hexagonal MoGe2 in P6222; PBEsol; volume: 14.9 Å³ per atom [measured: MoGe2 (Pnma): volume 15.65 Å³/atom (diffraction)]
triclinic PdO2F5 in P1, under an applied pressure of 1 GPa; PBEsol+DMFT; largest lasting moment of a d shell in the paramagnet: 0.038 μB; largest instantaneous moment of a d shell: 1.020 μB; mass enhancement of the quasiparticles: 1.004
tetragonal AlK3F6 in I4/m; PBEsol; calculated band gap: 6.60 eV
tetragonal CuThPO in P4/nmm, under biaxial strain of +1% in the (110) plane; r2SCAN; volume: 15.9 Å³ per atom
tetragonal C2HgN2 in I-42d, under an applied pressure of 2 GPa; LMBJ; hole mass (harmonic mean over directions): 2.304 m_e
chalcopyrite GaAgS2 in I-42d; PET-OMat-S+D3(BJ) (machine-learned potential); volume: 21.2 Å³ per atom [measured: volume 21.30 Å³/atom (diffraction)]
monoclinic SnGe in C2/m, (001) plane strained biaxially by +1.6%, remaining dimensions unchanged; r2SCAN; density of states within about 0.2 eV of the Fermi level: 0.024 states/eV per atom; energy relative to the unstrained cell: 5.324 meV/atom; mean in-plane stress, positive in tension: 1.943 GPa
monoclinic Cu4AgIr3 in Cm; r2SCAN; calculated band gap: 0.00 eV